Compound	Space group	Case	measured	Functional	Volume per atom [Å³/atom]
zinc-blende BP	F-43m	-	volume = 11.77 Å³/atom (diffraction)	LDA+SOC	11.4
rock-salt CsF	-	-	volume = 27.11 Å³/atom (diffraction)	LDA	24.6
tetragonal BaMoO4	-	at p = 12 GPa	BaMoO4 (I41/a) at ambient pressure: volume = 16.67 Å³/atom (298 K, diffraction)	PET-OMAD-S (machine-learned potential)	14.2
delafossite CuAlO2	R-3m	-1% biaxial strain in the (0001) plane	unstrained CuAlO2 (R-3m): volume = 10.04 Å³/atom (diffraction)	GGA-PBEsol	9.8
D022 VAl3	-	ε_biax = +3% in the (001) plane	-	GGA-PBEsol	15.1
zinc-blende BAs	-	at p = 2.5 GPa	BAs (F-43m) at ambient pressure: volume = 13.63 Å³/atom (diffraction)	PET-OMat-S (machine-learned potential)	13.7
hcp Cd	-	-	volume = 21.59 Å³/atom (diffraction)	GGA-PBEsol	21.3
B1 LaTe	-	-	volume = 33.11 Å³/atom (diffraction)	GGA-PBEsol	32.6
ZrRuSi	F-43m, cubic	-	ZrRuSi (P-62m): volume = 15.78 Å³/atom (diffraction)	GGA-PBEsol	18.0
SiSe2	I-42d, tetragonal	-	SiSe2 (Ibam): volume = 28.28 Å³/atom (diffraction)	rev-vdW-DF2	25.6
AlBNP	P3m1, trigonal	under uniaxial strain of -0.5% in the [1-100] direction	-	GGA-PBEsol	11.4
Lu	P63/mmc	-	volume = 29.69 Å³/atom (diffraction)	GGA-PBEsol	27.5
IrCuAl2	P4/mmm, tetragonal	-	-	r²SCAN	13.2
cubic perovskite CsCaF3	-	at p = 4 GPa	-	GGA-PBEsol	17.1
2H-AgGaO2	-	-	AgGaO2 (Pna21): volume = 13.59 Å³/atom (293 K, diffraction)	LDA	11.7
LaRu2Si2	Fmmm, orthorhombic	-	-	PET-OMAD-S (machine-learned potential)	17.4
zinc-blende ZnS	F-43m	+1% uniaxial strain along [111]	unstrained ZnS (F-43m): volume = 20.51 Å³/atom (diffraction)	PBE+D3(BJ)	19.5
MoTaW2	P4mm	-	-	r²SCAN	16.3
PtAu	P4/mmm, tetragonal	-	-	GGA-PBEsol	15.9
GaAlAs2	P3m1	at 8 GPa	-	PET-OMat-S+D3(BJ) (machine-learned potential)	20.8
NbRhCoAl	P4mm, tetragonal	-	-	r²SCAN	13.5
Pd2ZrSi2	I4/mmm, tetragonal	-	-	PET-OMAD-S (machine-learned potential)	15.5
WGeSi	I4mm, tetragonal	-	-	GGA-PBE	14.6
rhombohedral LaAlO3	-	at p = 9 GPa	LaAlO3 (R-3c) at ambient pressure: volume = 10.85 Å³/atom (diffraction)	r²SCAN	10.4